{"formula": "Hg1 P1 Sb1", "sg": "P3m1", "xc": "HSE06+D3(BJ)", "DOS within ~0.4 eV of E_F [states/eV per atom]": 0.079}
{"formula": "B1 Ga1 In2 P4", "sg": "Pm", "xc": "GW (G₀W₀@HSE06)", "calculated band-gap energy [eV]": 1.33}
{"formula": "Re1 S3 Te1 W1", "sg": "P3m1", "xc": "r2SCAN+D3(BJ)", "lowest ω_opt(Γ) (< 0 if imaginary) [cm^-1]": 21.52}
{"formula": "Ag2 O4 Si1 Zn1", "sg": "I-4", "xc": "GGA-PBEsol", "remark": "without LO-TO splitting", "highest Γ-point phonon frequency [cm^-1]": 859}
{"formula": "Heusler ZrRu2Sn", "case": "under biaxial strain of +1% in the (001) plane, other dimensions fixed", "xc": "r²SCAN", "lowest ω_opt(Γ) (< 0 if imaginary) [cm^-1]": 177.2}
{"formula": "Fe1 Nb1 O6 Pb1 Sr1", "sg": "F-43m", "xc": "PET-OMat-S (machine-learned potential)", "remark": "not the ground state; without LO-TO splitting", "highest Γ-point phonon frequency [cm^-1]": 872}
{"formula": "Br5 Cs2 Mo1 O1", "sg": "I4mm", "case": "ε_biax = -1.5% in the (001) plane", "xc": "AM05", "magnetic moment [μB per atom]": 0.11}
{"formula": "Al4 As2 In1 P3", "sg": "R3m", "xc": "PET-OMAD-S+D3(BJ) (machine-learned potential)", "lowest ω_opt(Γ) (< 0 if imaginary) [cm^-1]": 42.51}
{"formula": "Mo3 Nb4 Ta2 W3", "sg": "Cm", "xc": "HSE", "atomic volume [A^3/atom]": 16.6}
{"formula": "Li2 O1", "sg": "Fm-3m", "case": "ε_biax = -3% in the (110) plane", "experiment": "unstrained Li2 O1 (Fm-3m): volume = 8.18 Å³/atom (diffraction)", "xc": "WC", "atomic volume [A^3/atom]": 7.9}
{"formula": "Cd2SnSiN4", "sg": "I-4", "case": "on the lattice of Zn2SnSiN4", "xc": "r²SCAN", "static dielectric constant κ": 9.3}
{"formula": "Au1 Cu2 Pd2", "sg": "C2/m", "xc": "r²SCAN", "a-axis lattice constant [Å]": 8.321, "unit cell dimension b [Å]": 3.914, "unit-cell parameter c [Å]": 5.821, "crystal density [g/cm3]": 12.60, "mean nearest-neighbour distance [Å]": 2.623, "angle β between the conventional lattice vectors a and c [degrees]": 131.7}
{"formula": "Mg1 Pd1 Zn1 Zr1", "sg": "F-43m", "xc": "PET-OMat-S (machine-learned potential)", "incompressibility [GPa]": 103}
{"formula": "Eu2Bi3", "sg": "Immm", "xc": "GGA-PBEsol", "lowest ω_opt(Γ) (< 0 if imaginary) [cm^-1]": 32.64}
{"formula": "O3 Pb1 Zr1", "sg": "R-3", "experiment": "O3 Pb1 Zr1 (Pbam): thermal conductivity = 0.0136 W/(cm K), or 1.36 W/(m K) (ceramic, 345.2 K, 74.5% dense, measured in vacuum)", "xc": "r²SCAN", "remark": "doubtful", "lattice contribution to the c-axis thermal conductivity at 300 K [W/m·K]": 1.101}
{"formula": "O4 W1 Y1", "sg": "Cmmm", "xc": "r²SCAN", "crystal density [g/cm3]": 7.152, "mean nearest-neighbour distance [Å]": 2.003, "a-axis lattice constant [Å]": 6.803, "unit cell dimension b [Å]": 6.945, "unit-cell parameter c [Å]": 3.310, "average Y-site bond length (6 nearest neighbors) [Å]": 2.247}
{"formula": "Mo1 N1 W1", "sg": "P4/nmm", "xc": "HISS+SOC", "DOS within ~0.2 eV of E_F [states/eV per atom]": 0.330}
{"formula": "MgCu2SiS2Se2", "sg": "Fmm2", "xc": "RS-DDH", "calculated band-gap energy [eV]": 2.45}
{"formula": "Pt3Au2", "sg": "R-3m", "case": "+3% shear strain between [11-20] and [0001]", "xc": "GGA-PBEsol", "lowest ω_opt(Γ) (< 0 if imaginary) [cm^-1]": 29.44}
{"formula": "As2 Ga7 Sb5", "sg": "R3m", "case": "external pressure of 2 GPa", "xc": "GGA-PBEsol", "lowest ω_opt(Γ) (< 0 if imaginary) [cm^-1]": 26.94}
{"formula": "Pb2 S4 Sn1 Zn1", "sg": "Pmm2", "xc": "r²SCAN", "calculated band-gap energy [eV]": 0.00}
{"formula": "Se4 Sr1", "sg": "Cmmm", "xc": "HSE", "remark": "doubtful: it relaxed to a cell whose proportions differ from the given one's by over 8%", "calculated band-gap energy [eV]": 0.00}
{"formula": "Cu2 Sn1", "sg": "P4/nmm", "xc": "r²SCAN", "room-temperature resistivity [μΩ cm]": 6.3}
{"formula": "C5 Sn3 Ti2", "sg": "P3m1", "xc": "HSE", "calculated band-gap energy [eV]": 1.57}